DFT results

Al3 B3 N4 Sb2 in P3m1 by PBE+D3(BJ) (remark: doubtful: the cell may not be fully relaxed) => calculated density 3.019 g/cm3, lattice parameter c 30.73 Å
ZrNF in F-43m, -0.5% uniaxial strain along [001] by DFT (PBEsol) => calculated density 6.048 g/cm3, mean NN distance 2.229 Å, min. F–1NN distance 2.229 Å, maximum first-shell bond length around fluorine 2.229 Å, mean strain normal to the load axis 0.096 %
Au8 Ca1 Hf1 Sb4 in C2/m by DFT (PBE) => calculated density 12.29 g/cm3, mean NN distance 2.789 Å, a 14.71 Å, b-axis lattice constant 5.401 Å, lattice parameter c 7.800 Å, lattice parameter β (conventional cell) 95.52 deg
Cu2 La1 Si1 in R-3m by DFT (PBEsol) => calculated density 6.803 g/cm3, mean NN distance 2.552 Å, a 4.062 Å, mean Cu-site bond distance (CN = 6) 2.474 Å
As1 Ca3 N1 in Pm-3m by DFT (PBEsol) => calculated density 3.323 g/cm3, mean NN distance 2.550 Å, a 4.710 Å, mean As-site bond distance (CN = 12) 3.331 Å
Bi1 O6 Sn2 Ta1 in Amm2 by r2SCAN meta-GGA => calculated density 7.314 g/cm3, mean NN distance 2.032 Å, a 7.955 Å, b-axis lattice constant 6.585 Å, lattice parameter c 6.271 Å, mean Sn-site bond distance (CN = 3) 2.191 Å
Al1 O6 Sr2 Ta1 in R-3 by DFT (PBEsol) => calculated density 6.764 g/cm3, mean NN distance 2.079 Å, a 5.500 Å, lattice parameter c 13.47 Å, mean Al-site bond distance (CN = 6) 1.909 Å
Hg3 Te4 Zn1 in P-43m by r2SCAN meta-GGA => calculated density 7.259 g/cm3, mean NN distance 2.734 Å, a 6.458 Å, mean Hg-site bond distance (CN = 4) 2.841 Å
InB5N5Sb in P3m1 by rVV10 => calculated density 5.294 g/cm3, mean NN distance 1.644 Å, a 2.793 Å, lattice parameter c 16.74 Å, first-shell ⟨d⟩ at the B site 1.652 Å
Li2Pd in P6/mmm by DFT (PBEsol) => calculated density 4.926 g/cm3, mean NN distance 2.502 Å, a 4.184 Å, lattice parameter c 2.674 Å, mean Pd-site bond distance (CN = 14) 2.749 Å; vs measured: a = 4.222, c = 2.724 Å (diffraction)
Ni1 Ti2 Zn1 in P4/mmm by DFT (PBEsol) => calculated density 6.513 g/cm3, mean NN distance 2.606 Å, a 3.036 Å, lattice parameter c 6.079 Å, mean Ti-site bond distance (CN = 14) 2.805 Å
Se in P3121 by PBE+D3(BJ) => calculated density 5.365 g/cm3, mean NN distance 2.444 Å, a 4.061 Å, lattice parameter c 5.134 Å, shortest distance between selenium and a neighbouring atom 2.444 Å; vs measured: density = 4.8 g/cm³ (grey, 298 K), a = 4.366, c = 4.959 Å (hexagonal (hP3))
half-Heusler TbNiSb in F-43m by DFT (PBE) => calculated density 8.653 g/cm3, mean NN distance 2.766 Å, a 6.387 Å, mean Tb-site bond distance (CN = 4) 2.766 Å; vs measured: a = 6.327 Å (diffraction)
B2 RhMg by r2SCAN meta-GGA => calculated density 7.170 g/cm3, mean NN distance 2.675 Å, a 3.089 Å, mean Mg-site bond distance (CN = 8) 2.675 Å; vs measured: a = 3.099 Å (X-ray powder diffraction)
As1 Li3 in P6_3/mmc by DFT (PBEsol) => calculated density 2.533 g/cm3, mean NN distance 2.528 Å, a 4.330 Å, lattice parameter c 7.731 Å, mean As-site bond distance (CN = 11) 2.684 Å; vs measured: density = 2.45 g/cm³ (X-ray density), a = 4.377, c = 7.801 Å (Na3As type)
Mg1 O6 Pb1 Sc2 in Imm2 by r2SCAN meta-GGA => calculated density 5.658 g/cm3, mean NN distance 2.047 Å, a 5.680 Å, b-axis lattice constant 8.220 Å, lattice parameter c 5.248 Å, first-shell ⟨d⟩ at the Pb site 2.038 Å